First-principles data

LDA+U predicts that AsTaO4 [Cmcm] has a calculated band gap of 1.7 eV.

LDA gives Ti2NbW3Al10 [P4mm] (+3% biaxial strain in the (110) plane) a calculated band gap of 0.0 eV.

TPSS predicts that marcasite iron ditelluride [Pnnm] (remark: doubtful: the gap is so narrow that the bands may be crossed or inverted) has a calculated band gap of 0.1 eV. In experiments on it, the band gap is 0.35 eV (electrical transport).

LDA predicts that TiSn2SSe5 [P3m1] (-1.5% uniaxial strain along [11-20]) has a calculated band gap of 0.0 eV.

HSE06 gives vacancy-ordered double perovskite cesium tellurium chloride (-0.8% uniaxial strain along [110]) a calculated band gap of 3.6 eV. In experiments on unstrained Cs2TeCl6 (Fm-3m), the optical gap is 3.15 eV (powder, 300 K, UV-vis absorption).

PBEsol gives Cd3In2SnO8 [Cm] (+1.6% biaxial strain in the (010) plane, other dimensions held) (remark: doubtful: the gap is so narrow that the bands may be crossed or inverted) a calculated band gap of 0.1 eV.

PBEsol0 predicts that anatase titanium dioxide [I4_1/amd] (started as C2/c) has a calculated band gap of 4.3 eV. As measured, it has a band gap of 3.2 eV (anatase, bulk).

r²SCAN gives ordered Hf0.5Zr0.5N [C2/m] (on the lattice of HfTiN2) a calculated band gap of 0.0 eV.

PBE gives FePt [P-6m2] a calculated band gap of 0.0 eV. Experimentally, FePt (P4/mmm) has a band gap of 0 eV (metallic, no gap).

r²SCAN gives ordered Cd2MnSe1.5Te1.5 [Pm] a calculated band gap of 0.6 eV.

r²SCAN predicts that TaNbRu5Pt [Pmm2] has a calculated band gap of 0.0 eV.

vdW-DF-C09 predicts that PtAgCu2 [R-3m] has a calculated band gap of 0.0 eV.

GW (G0W0@PBE) gives B3 magnesium sulfide a calculated band gap of 5.1 eV.

revTPSS predicts that Ga2NP [P3m1] (-1% biaxial strain in the (0001) plane) has a calculated band gap of 0.0 eV.

HSE03 predicts that LiBiTi2O6 [P4/mmm] has a calculated band gap of 3.3 eV.

HSE06 gives PbZnO2 [Pmma] (on the lattice of SnZnO2) a calculated band gap of 1.6 eV.

HSE06@PBE gives W2MoO9 [Cmmm] (+1% biaxial strain in the (001) plane) a calculated band gap of 1.8 eV.

HSE06@PBE predicts that ordered Ga0.75Al0.25As [Amm2] (-4.5% uniaxial strain along [001]) has a calculated band gap of 1.0 eV. When Ga0.75Al0.25As (alloy, F-43m) is measured, the band gap is 1.81 eV (film, 300 K, direct, reflectivity).

WC predicts that a 2D sheet of TiSnSe4 has a calculated band gap of 0.0 eV.

PBE gives MnGeS2 [C2/m] (-1% biaxial strain in the (001) plane) (remark: doubtful: the gap is so narrow that the bands may be crossed or inverted) a calculated band gap of 0.1 eV.

PBE0@PBE predicts that SnSSe [R3m] (-0.8% uniaxial strain along [1-100]) has a calculated band gap of 1.8 eV. In experiments on SnSSe (alloy, P-3m1), the band gap is 1.59 eV (nanostructure, diffuse reflectance).

LDA predicts that Co4Ti3Al [Im-3m] has a calculated band gap of 0.0 eV.

r²SCAN gives ordered ZnSe0.5Te0.5 [P2] a calculated band gap of 1.1 eV. In the lab, ZnSe0.5Te0.5 (alloy, F-43m) shows a band gap of 2.3 eV.

PBEsol predicts that Re3Mn3In2C2 [P4mm] (+1% biaxial strain in the (110) plane, other dimensions held) (remark: not the ground state) has a calculated band gap of 0.0 eV.

mBJ gives chalcopyrite zinc germanium arsenide [I-42d] (on the lattice of ZnSiAs2) a calculated band gap of 1.3 eV. Experimentally, unstrained ZnGeAs2 (I-42d) has a band gap of 1.15 eV.

HSE06@PBE gives Mg2SnSiO6 [R3] (-1.5% uniaxial strain along [0001]) a calculated band gap of 5.3 eV.

TASK gives PbSi4C5 [I-4m2] a calculated band gap of 1.5 eV.

HSE06@PBE gives Cs2SnGeI6 [P4/m] (-3% uniaxial strain along [100]) a calculated band gap of 0.6 eV. Measurements on Cs2SnGeI6 (alloy, R3m) find a band gap of 1.5 eV (film, optical absorption).

PBE gives Ag3Cd [P63/mmc] (+2% uniaxial strain along [11-20], other dimensions held) a calculated band gap of 0.0 eV.

r²SCAN predicts that In2AlSb3 [P3m1] has a calculated band gap of 0.5 eV.

B3LYP gives CuInCl4 [P2/m] (at 2 GPa) a calculated band gap of 2.4 eV.

r²SCAN+D3(BJ) gives SrPbDySbO6 [F-43m] a calculated band gap of 0.0 eV.